Computed values

compound	space group	case	functional	result	measured
Ba1 Cl1 O2 Sb1(100) slab	Cmcm, orthorhombic	film thickness 11.6 Å	sX-LDA	calculated smallest direct gap 2.447 eV	-
Fe1 S1 Se1(001) slab	P2_13, cubic	film thickness 13.8 Å	r2SCAN+rVV10	calculated smallest direct gap 0.834 eV	-
Ge1 N1 Sr2 Zn1(010) slab	P2_1/m, monoclinic	film thickness 3.8 Å	hybrid DFT (HSE06)	calculated smallest direct gap 1.036 eV	-
ordered Cd0.5Zn0.5S	-	(110) thin film, thickness ≈ 10 Å, indexed as {21-30} in the underlying hexagonal cell, Te substituted for the outermost S	HISS	calculated smallest direct gap 2.582 eV	-
ordered Ga0.5Al0.5Sb(100) slab	Pmn2_1, orthorhombic	film thickness 17.3 Å	hybrid DFT (HSE06)	calculated smallest direct gap 1.561 eV	-
W2S3Te	P2/m	sheet, 1 layer	HISS	calculated smallest direct gap 2.256 eV; hole mass (harmonic mean over directions) 0.411 m_e	-
Ag1 Sc1 Sr1 Te3(100) slab	P2_1/m, monoclinic	film thickness 16.2 Å	hybrid DFT (HSE06)	calculated smallest direct gap 1.326 eV	-
Cu1 Mg1 P2 Y1	P3m1, trigonal	-	rVV10	calculated smallest direct gap 1.282 eV	-
B1 Se1	R-3m, rhombohedral	-	HSE12	calculated smallest direct gap 4.330 eV; median energy of the optical transitions 7.576 eV	-
NaLaTiO4	P4/nmm	(100) surface, 7.5 Å film	HSE12s	calculated smallest direct gap 4.895 eV	-
Hf3 S3 Se2 Te1	R3, rhombohedral	two-dimensional (2D) nanosheet, layer count 1	DFT (LDA)	calculated smallest direct gap 1.185 eV	-
SrNbNO2	I4cm	-	vdW-DF2	calculated smallest direct gap 1.493 eV	SrNbNO2 (perovskite, I4/mcm): band gap 1.8 eV (powder, UV-vis diffuse reflectance spectroscopy)
scheelite-type ScVO4(001) slab	I4_1/a, tetragonal	film thickness 5.3 Å	DFT (r2SCAN)	calculated smallest direct gap 3.339 eV	bulk ScVO4 (I41/amd): optical gap 3.49 eV (77 K, lowest band of the luminescence excitation spectrum)
Cd1 In1 Sb1 Se1	-	(11-20) thin film, ~9 Å thick, indexed on the ordered crystal's axes, outermost Sb replaced by Bi	PBEsol+D3	calculated smallest direct gap 1.030 eV	-
Al1 Bi1 Te3(010) slab	P2_1/m, monoclinic	film thickness 12.4 Å	DFT (r2SCAN)	calculated smallest direct gap 1.331 eV	-
Be1 Ge1 N2(010) slab	Pna2_1, orthorhombic	film thickness 11.8 Å	hybrid DFT (HSE06)	calculated smallest direct gap 3.995 eV	bulk Be1 Ge1 N2 (Pmc21): band gap 4.9 eV (powder, diffuse reflectance)
InAl2B2As5	Cm	(010) surface, 7.5 Å film	hybrid DFT (HSE06)	calculated smallest direct gap 1.520 eV	-
Al5 As2 P2 Sb1	Cm, monoclinic	-	DFT (PBEsol)	calculated smallest direct gap 0.921 eV	-
Br2 Zn1(110) slab	I-42d, tetragonal	film thickness 6.1 Å	hybrid DFT (HSE06)	calculated smallest direct gap 4.658 eV	-
BiNbO4	I41/a	-	r2SCAN+rVV10	calculated smallest direct gap 3.395 eV	BiNbO4 (P-1): optical gap 3.36 eV (at an unstated temperature, by diffuse reflectance, on a polycrystal)
K1 Li1 Sb1 Tl1(11-20) slab	R3m, rhombohedral	film thickness 7.1 Å	hybrid DFT (HSE06)	calculated smallest direct gap 0.868 eV	-
Bi1 Cu1 F2 S1(110) slab	Cmcm, orthorhombic	film thickness 14.7 Å	HISS+SOC	calculated smallest direct gap 3.578 eV	-
ordered AlAs0.4Sb0.6(010) slab	Cm, monoclinic	film thickness 6.3 Å	hybrid DFT (HSE06)	calculated smallest direct gap 0.950 eV	-
MgCdZnSe3	P3m1	(11-20) surface, 8.3 Å film	hybrid DFT (HSE06)	calculated smallest direct gap 2.832 eV	-